DFT results

Crystal  Symmetry  Case  Functional  Result  experiment
TiPdSi2  P21/m  -  r2SCAN  lattice constant a 4.876 Å; b-axis lattice constant 3.539 Å; unit-cell parameter c 6.954 Å; D_calc 5.835 g/cm^3; mean nearest-neighbour distance 2.426 Å; angle β between the conventional lattice vectors a and c 93.53 °  -
SiZrO4  I-4m2  -3.6% biaxial strain in the (001) plane, indexed on the ordered cell  PBE  lattice constant a 3.618 Å; unit-cell parameter c 10.31 Å  -
B1 hafnium(IV) carbide  -  Mn_Hf defect, sublattice concentration 1/16  PBE  lattice constant a 4.635 Å; average nearest-neighbor distance at the 6-coordinate dopant site 2.271 Å; relative change in volume per atom -1.502 %  -
ordered Na0.5Li0.5NbO3  R3  Zn_Na defect, sublattice concentration 1/4  PBE  lattice constant a 5.348 Å; unit-cell parameter c 13.94 Å; average nearest-neighbor distance at the 6-coordinate dopant site 2.229 Å; relative change in volume per atom -2.099 %  -
CaY2Te2Se2  P2/m  -  PBEsol  lattice constant a 7.115 Å; b-axis lattice constant 4.237 Å; unit-cell parameter c 7.234 Å; D_calc 4.924 g/cm^3; mean nearest-neighbour distance 2.882 Å; angle β between the conventional lattice vectors a and c 102.7 °  -
Ni  Fm-3m  Zn substituting for Ni, 1 in 27  PBE  lattice constant a 3.527 Å; average nearest-neighbor distance at the 12-coordinate dopant site 2.508 Å; relative change in volume per atom 0.731 %  -
SnGe3Si2N8  Pm  Sb substituting for Si (site 1 of 2), 1 in 4  PBEsol  lattice constant a 8.012 Å; b-axis lattice constant 3.155 Å; unit-cell parameter c 8.218 Å; average nearest-neighbor distance at the 4-coordinate dopant site 2.041 Å; relative change in volume per atom 3.861 %  -
Ti3GaAl2  P2/m  -  PBE  lattice constant a 4.920 Å; b-axis lattice constant 2.824 Å; unit-cell parameter c 6.929 Å; D_calc 4.611 g/cm^3; mean nearest-neighbour distance 2.805 Å; angle β between the conventional lattice vectors a and c 90.61 °  -
D023 zirconium trialuminide  I4/mmm  -  PBEsol  lattice constant a 3.987 Å; unit-cell parameter c 17.19 Å  a = 4.011, c = 17.32 Å (ZrAl3 type (DO23))
MnP-type NiSi  Pnma  Ga substituting for Si, under -0.5% of biaxial strain in the (001) plane, 25% Ga  PBEsol  lattice constant a 5.113 Å; b-axis lattice constant 3.299 Å; unit-cell parameter c 5.701 Å; average nearest-neighbor distance at the 8-coordinate dopant site 2.457 Å; relative change in volume per atom 2.252 %  -
V2B3  Cmcm  C_B defect (site 3 of 3), x_C = 16.7%  PBE  lattice constant a 3.090 Å; b-axis lattice constant 18.10 Å; unit-cell parameter c 2.937 Å; average nearest-neighbor distance at the 3-coordinate dopant site 1.669 Å; relative change in volume per atom -1.274 %  -
iron monosulfide  P4/nmm  -  PBE+D3(BJ)  lattice constant a 3.566 Å; unit-cell parameter c 4.863 Å  a = 3.674, c = 5.033 Å (tetragonal mackinawite, powder)
PdTeSe  P3m1  -  r2SCAN  lattice constant a 3.927 Å; unit-cell parameter c 5.046 Å  -
Ga3As2Sb  P3m1  C_As defect (site 2 of 2), x_C = 5.56%  r2SCAN  lattice constant a 4.074 Å; unit-cell parameter c 10.08 Å; average nearest-neighbor distance at the 4-coordinate dopant site 2.070 Å; relative change in volume per atom -2.487 %  -
HfO2  P42/nmc  F substituting for O, under -3% of biaxial strain in the (001) plane, 6.25% F  PBEsol  lattice constant a 3.446 Å; unit-cell parameter c 5.207 Å; average nearest-neighbor distance at the 2-coordinate dopant site 2.092 Å; relative change in volume per atom -0.042 %  -
LiSbS2  C2/c  -  PBEsol  lattice constant a 7.588 Å; b-axis lattice constant 7.593 Å; unit-cell parameter c 6.650 Å; D_calc 4.068 g/cm^3; mean nearest-neighbour distance 2.628 Å; angle β between the conventional lattice vectors a and c 124.7 °  a = 8.021, b = 7.924, c = 6.699 Å (293 K, powder X-ray diffraction, on the paper's own axes)
ZrNbN2  P-3m1  C_N defect (next to 6 Nb), sublattice concentration 1/16  PBE  lattice constant a 3.090 Å; unit-cell parameter c 11.04 Å; average nearest-neighbor distance at the 6-coordinate dopant site 2.240 Å; relative change in volume per atom 0.238 %  -
Ge5Si7  R3  Sn_Ge defect (site 5 of 5), sublattice concentration 1/10  PBEsol  lattice constant a 6.796 Å; unit-cell parameter c 19.43 Å; average nearest-neighbor distance at the 4-coordinate dopant site 2.557 Å; relative change in volume per atom 1.899 %  -
TaSiAs  P4/nmm  -  PBEsol  lattice constant a 3.480 Å; unit-cell parameter c 7.853 Å  a = 3.499, c = 7.857 Å (diffraction)
ordered Sr0.5Ca0.5F2  R-3m  -  PBEsol  lattice constant a 3.961 Å; unit-cell parameter c 19.32 Å; D_calc 3.866 g/cm^3; mean nearest-neighbour distance 2.375 Å; minimum atomic pair distance r_min 2.332 Å  -
ScSbSe2Te  R3m  -  PBE+D3(BJ)  lattice constant a 3.979 Å; unit-cell parameter c 28.59 Å; D_calc 5.745 g/cm^3; mean nearest-neighbour distance 2.793 Å; average layer spacing d_avg 9.531 Å  -
In5AlN6  P3m1  C substituting for N (site 1 of 6), 1 in 18  PBEsol  lattice constant a 3.460 Å; unit-cell parameter c 17.00 Å; average nearest-neighbor distance at the 4-coordinate dopant site 2.149 Å; relative change in volume per atom 0.376 %  -
indium monophosphide  -  Sn_P defect, sublattice concentration 1/16  PBEsol  lattice constant a 5.917 Å; average nearest-neighbor distance at the 4-coordinate dopant site 2.719 Å; relative change in volume per atom 2.002 %  -
tetragonal BaNi2As2  I4/mmm  -  PBEsol  lattice constant a 4.067 Å; unit-cell parameter c 11.67 Å; D_calc 6.960 g/cm^3; mean nearest-neighbour distance 2.542 Å; minimum atomic pair distance r_min 2.332 Å  a = 4.144, c = 11.633 Å (powder XRD)
TaW2MoS8  P-6m2  As_S defect (site 4 of 4), sublattice concentration 1/24  PBE+D3(BJ)  lattice constant a 3.185 Å; unit-cell parameter c 24.27 Å; average nearest-neighbor distance at the 3-coordinate dopant site 2.644 Å; relative change in volume per atom 0.389 %  -
ordered Si0.5Ge0.5  P-6m2  -  PBE  lattice constant a 3.954 Å; unit-cell parameter c 13.05 Å  -
trigonal elemental selenium  -  P_Se defect, sublattice concentration 1/27  PBE+D3(BJ)  lattice constant a 4.071 Å; unit-cell parameter c 5.059 Å; average nearest-neighbor distance at the 2-coordinate dopant site 2.318 Å; relative change in volume per atom -3.110 %  -
tantalum(IV) selenide  P63/mmc  -  PBE+D3(BJ)  lattice constant a 3.423 Å; unit-cell parameter c 12.70 Å; D_calc 8.731 g/cm^3; mean nearest-neighbour distance 2.595 Å; average layer spacing d_avg 6.350 Å  a = 3.437, c = 12.8 Å (powder XRD), density 8.66 g/cm³ (2H)
LaYCu2Sb4  P4mm  -  PBEsol  lattice constant a 4.296 Å; unit-cell parameter c 9.951 Å  -
PbCl2-type ThS2  Pnma  -  PBEsol  lattice constant a 7.192 Å; b-axis lattice constant 4.224 Å; unit-cell parameter c 8.554 Å; D_calc 7.570 g/cm^3; mean nearest-neighbour distance 2.824 Å; minimum atomic pair distance r_min 2.773 Å  a = 7.267, b = 4.273, c = 8.615 Å (diffraction, on the paper's own axes), density 7.3 g/cm³ (pycnometry)
cubic barium zirconium oxide  -  -  PBEsol  lattice constant a 4.181 Å  a = 4.192 Å (cubic perovskite, powder, 300 K, X-ray diffraction)
H-lanthanum orthoborate  P21/m  N_O defect (site 1 of 2), sublattice concentration 1/18  PBE  lattice constant a 4.218 Å; b-axis lattice constant 5.128 Å; unit-cell parameter c 6.434 Å; mean distance between the dopant and the closest atom 1.420 Å; relative change in volume per atom 0.594 %  -